C16H14N4NiO6S4 (P-1): theory against experiment

Volume
- calculated, r2SCAN+rVV10: 10.59 Å³/atom
- experiment: 11.37 Å³/atom (173 K, diffraction)
- experiment: 10.98 Å³/atom (100 K, diffraction)